We ran AM05+SOC on cubic Ta-Ru compound Ta₃Ru (space group #225) (lattice parameters set to Ta₃Nb values) and found that its calculated band gap is 0.00 eV. When hexagonal cadmium manganese telluride (Cd₂MnTe₃) (space group #186) is calculated with HSE06 (remark: not the ground state), the volume is 34.5 Å³/atom. Experiment gives VNi3 (I4/mmm) a = 3.543, c = 7.221 Å. We ran r2SCAN on D022 VNi₃ (space group #139) and found that its lattice constant a is 3.490 Å, its lattice constant c is 7.131 Å, its density is 8.682 g/cm³, its mean distance to the nearest neighbour is 2.468 Å and its mean distance from V to its 12 nearest neighbours is 2.486 Å. When trigonal BeHg₇SSe₇ (space group #156) is calculated with r2SCAN, the volume is 27.6 Å³/atom. When monoclinic CsTaOCl₄ (space group #5) is calculated with HSE06, the calculated band gap is 4.35 eV. When trigonal Ti₃S₂Se₄ (space group #164) is calculated with HSE06+D3(BJ) (remark: doubtful: it includes the strain energy of another functional's geometry), the energy of formation is -1.36 eV/atom. We ran r2SCAN on triclinic lanthanum yttrium oxide (LaYO₄) (space group #1) (+4.5% biaxial strain parallel to (010)) and found that its volume is 15.0 Å³/atom. When hexagonal magnesium carbodiimide (space group #194) is calculated with PBEsol, the lowest optical phonon at the zone centre (negative if imaginary) is 30.33 cm⁻¹, the mean lattice thermal conductivity at 300 K is 21.18 W/(m K), the lattice thermal conductivity across the c axis at 300 K is 21.07 W/(m K), the lattice thermal conductivity along the c axis at 300 K is 21.42 W/(m K) and the mean lattice thermal conductivity at 300 K with a single isotope of each element is 21.73 W/(m K).